Computed values

Crystal  Symmetry  System  Theory  Remark  Result  expt.
PrFe$_4$P$_{12}$  #204  -  LAK  -  length of lattice vector a 7.863 Å  a = 7.812 Å (single crystal, 300 K, synchrotron X-ray azimuthal scan)
K$_3$Nb$_2$AsSe$_{11}$  #9  geometry optimized at the r²SCAN+rVV10 level  G0W0 from PBE  -  calculated electronic band gap 2.11 eV  -
pyrite cobalt disulfide  -  -  r2SCAN-L  -  net magnetic moment μ 0.33 μB/atom  saturation moment per atom = 0.27 μB (pyrite)
spinel mercury chromium sulfide  -  -  r2SCAN+rVV10  -  heat of formation -0.86 eV per atom  -
cubic perovskite strontium germanate  -  -  RPBE  -  isotropic shear modulus 107 GPa; tensile modulus (isotropic) 257 GPa; isotropic Poisson ratio ν 0.198; elastic stiffness c11 248 GPa; elastic stiffness c12 88.5 GPa; elastic stiffness c13 88.5 GPa  -
dicalcium cuprate  #71  -  PBE+D3, Reuss's bound, as under hydrostatic pressure  -  bulk modulus 114 GPa  -
CuAl2-type iron digermanide  -  -  DFT-PBE  in its own antiferromagnetic order  net magnetic moment μ 0.00 μB/atom  -
cubic Laves phase YRh$_2$  -  -  revPBE+D3  -  cell volume per atom 17.1 Å³ per atom  volume = 17.49 Å³/atom (diffraction)